Calculated properties

Experimentally, ThSi (Pnma) has a volume of 24.08 Å³/atom (diffraction). optB88-vdW predicts that FeB-type ThSi has an average volume per atom of 24.5 A^3/atom. an optimally tuned hybrid with spin-orbit coupling predicts that CsYTe$_3$O$_8$ [R$\bar{3}$, no. 148] (on the r2SCAN structure) has a calculated smallest direct gap of 5.53 eV. When MgMoO4 (C2/m) is measured, the volume is 13.23 Å³/atom (293 K, diffraction). rev-vdW-DF2 gives beta-MgMoO4 [C2/m] an average volume per atom of 13.6 A^3/atom. Measurements on TiAu2 (I4/mmm) find a = 3.419 Å. DFT (PBEsol) gives TiAu$_2$ [I4/mmm, no. 139] a lattice parameter a of 3.414 Å and a c-axis lattice parameter of 8.466 Å. BLYP predicts that NdAlGe [I4$_1$md, no. 109] has a P-wave velocity of 4.47 km/s, a speed of sound (shear) of 2.59 km/s and a Debye temperature of 296 K. In experiments on MnF2 (P42/mnm), the refractive index is 1.476 (rutile, single crystal) and the size of the birefringence is 0.029 (at 632 nm). HSE06 hybrid DFT gives rutile MnF$_2$ (on the r2SCAN structure) (remark: on the structure from r²SCAN, of the electrons alone, at long wavelengths) an index of refraction of 1.51 and a linear birefringence of 0.0258. In the lab, SrO (Fm-3m) shows a volume of 14.99 Å³/atom (diffraction). SCAN gives rock-salt SrO [Fm$\bar{3}$m, no. 225] an average volume per atom of 17.0 A^3/atom. evGW0 predicts that Na$_2$CdGe$_2$S$_6$ [Cc, no. 9] (on the r2SCAN structure) has a calculated smallest direct gap of 4.31 eV. In the lab, U3Si (I4/mcm) shows a = 6.029, c = 8.697 Å (U3Si type, body-centered tetragonal). DFT (PBE) predicts that U3Si [I4/mcm] has a lattice parameter a of 6.006 Å and a c-axis lattice parameter of 8.530 Å. In experiments on Cr3B4 (Immm), the formation enthalpy is -281.2 kJ/mol (orthorhombic, 298 K). BEEF-vdW, with its ensemble's spread gives Cr3B4 [Immm] a formation energy of -0.45 eV per atom. As measured, K (Im-3m) has a longitudinal speed of sound of 2600 m/s, a transverse speed of sound of 1.22 km/s (293 K) and a Debye temperature of 100 K (approximate value). RPBE gives bcc K a P-wave velocity of 2.40 km/s, a speed of sound (shear) of 1.18 km/s and a Debye temperature of 84.7 K. HSE06+D3 gives tetragonal KN$_3$ a calculated bandgap of 5.61 eV.